GW (G0W0@PBE) predicts that WMoSeTe3 (P3m1) (at 2 GPa) (remark: doubtful) has a calculated minimum direct band gap of 1.157 eV.
GGA-PBEsol predicts that BiCK2O7P (P21/m, No. 11) has a cell volume per atom of 17 Å³/atom.
r²SCAN gives Nb2O6Sn (P-3m1, No. 164) (at 2 GPa) an a-axis length of 3.613 Å, a unit-cell edge length c of 8.994 Å, a density ρ of 6.541 g/cm3, an average nearest-neighbour interatomic distance of 2.058 Å, a distance from tin to the closest atom in its first coordination shell of 2.394 Å and a longest Sn bond length in the first coordination shell of 2.394 Å.
r²SCAN gives AlInO4Zn (R3m, No. 160) an electron band mass of 0.28 mₑ.
GGA-PBE predicts that CdCu2F8Zn (Cccm, No. 66) has a net magnetic moment μ of 0.2 Bohr magnetons per atom.
GGA-PBEsol predicts that MoO12W3 (I4mm, No. 107) (at 3 GPa) has an a-axis length of 7.496 Å, a unit-cell edge length c of 7.801 Å, a density ρ of 6.361 g/cm3, an average nearest-neighbour interatomic distance of 1.822 Å, a distance from molybdenum to the closest atom in its first coordination shell of 1.734 Å and a longest Mo bond length in the first coordination shell of 1.885 Å.
GGA-PBEsol predicts that L10 GaTi (P4/mmm, No. 123) (biaxial ε_∥ = +2.4%, (001) plane) has an a-axis length of 2.846 Å, a unit-cell edge length c of 3.813 Å, a density ρ of 6.320 g/cm3, an average nearest-neighbour interatomic distance of 2.772 Å, a distance from gallium to the closest atom in its first coordination shell of 2.772 Å and a longest Ga bond length in the first coordination shell of 2.846 Å.
SevenNet-0 (machine-learned potential) gives HfO4Si (C2/m, No. 12) a lowest q = 0 optical phonon frequency ν_opt (minus sign if imaginary) of -238.6 cm⁻¹.
PBE+D3(BJ) predicts that Ag2O4SiZn (P-3m1, No. 164) has a cell volume per atom of 12 Å³/atom. As measured, Ag2O4SiZn (Pc) has a volume of 12.98 Å³/atom (diffraction).
optB88-vdW gives C5GeSi4 (R3m, No. 160) (at 6 GPa) a density of electronic states g(E) within roughly 0.2 eV on either side of the Fermi level of 0.166 states/eV per atom.
r²SCAN gives AlGaO3 (R32, No. 155) a formation enthalpy of -2.7 eV atom⁻¹.
MS2 gives half-Heusler TaFeSb (F-43m) an orientationally averaged effective hole mass (harmonic average) of 0.918 mₑ.
GGA-PBEsol gives wurtzite BP (P63mc) a calculated VBM–CBM gap of 0.8 eV. Experimentally, BP (F-43m) has a band gap of 2.1 eV (indirect).
rev-vdW-DF2 gives GePdTi (P4/nmm, No. 129) a calculated VBM–CBM gap of 0.0 eV.
RPBE predicts that Rb3Na2Br5 (I4/mmm) (+1.5% biaxial strain in the (001) plane) has an electron band mass of 0.42 mₑ.
MACE-MPA-0 (machine-learned potential) gives CdO3Sn (C2/m, No. 12) a lowest q = 0 optical phonon frequency ν_opt (minus sign if imaginary) of -76.63 cm⁻¹.
GGA-PBEsol predicts that Ge2N8Si3Sn (Pm, No. 6) (biaxial ε_∥ = +1.2%, (001) plane) has a strain energy E_s of 2.252 meV atom⁻¹ and an avg. in-plane stress (+ = tension) of 2.127 GPa.
GGA-PBE gives GaB2N2P (P3m1) (on the lattice of AlB2N2P) an elastic modulus C13 of 101.5 GPa, an elastic modulus C33 of 568.3 GPa, an elastic modulus C44 of 140.8 GPa, a ν_H of 0.254, a longitudinal sound velocity v_l (polycrystalline) of 9.671 km/s and a speed of sound (shear waves, polycrystal) of 5.556 km/s.
HSE06@PBE gives a sheet of BiSbSeTe2 (-3% uniaxial strain along a shortest lattice vector) an ionization potential (IP) of 5.1 eV.
r²SCAN predicts that AgLiO (P4/mmm, No. 123) (at 2.5 GPa) (remark: doubtful) has a density of electronic states g(E) within roughly 0.2 eV on either side of the Fermi level of 0.071 states/eV per atom.
LDA gives CaO2RuSe (P4/mmm, No. 123) (at 5 GPa) a cell volume per atom of 15 Å³/atom.
GGA-PBEsol gives NbO5Ta (Pm, No. 6) (biaxial ε_∥ = +1.5%, (001) plane) (remark: doubtful) an electron band mass of 0.43 mₑ.
LDA gives a two-dimensional structure of CuO2Sn (remark: doubtful) a density of electronic states g(E) within roughly 0.2 eV on either side of the Fermi level of 0.279 states/eV per atom.
GGA-PBE gives CuW (P4/mmm, No. 123) (-3% equibiaxial strain in (001), other strain components zero) a density of electronic states g(E) within roughly 0.2 eV on either side of the Fermi level of 0.691 states/eV per atom, a ⟨v_F⟩ of 5.538 10⁵ m/s and a strain energy E_s of 49.58 meV atom⁻¹.
PET-OMAD-S (machine-learned potential) gives N8Pb3Si3 (P-6, No. 174) a compression modulus of 113 GPa.
HSE06@PBE gives NaNbS2 (P63/mmc, No. 194) (biaxial ε_∥ = -2.25%, (0001) plane) a calculated VBM–CBM gap of 1.1 eV.
GGA-PBEsol gives AlGeHPb (P3m1, No. 156) ([0001] axis strained by +3%, remaining dimensions unchanged) an average nearest-neighbour interatomic distance of 2.124 Å, a distance from hydrogen to the closest atom in its first coordination shell of 1.730 Å and a longest H bond length in the first coordination shell of 1.730 Å.
GGA-PBE gives Ca3OSi (Imma, No. 74) (biaxial ε_∥ = -2%, (001) plane) a strain energy E_s of 7.581 meV atom⁻¹ and an avg. in-plane stress (+ = tension) of -2.846 GPa.
PET-OMAD-S (machine-learned potential) predicts that B2 AlRu (-1.5% [001] uniaxial strain) has a lowest q = 0 optical phonon frequency ν_opt (minus sign if imaginary) of 317.2 cm⁻¹.
r²SCAN gives Al2As4In3Sb (Cm, No. 8) a cell volume per atom of 27 Å³/atom.
LDA predicts that GeCO4 (C2) (remark: doubtful: it includes the strain energy of another functional's geometry) has a formation enthalpy of -1.6 eV atom⁻¹.
PBE+D3 predicts that GeO4Si (C2, No. 5) (-4.5% [001] uniaxial strain) has a strain energy E_s of 6.849 meV atom⁻¹ and a σ (uniaxial, tension positive) of -3.431 GPa.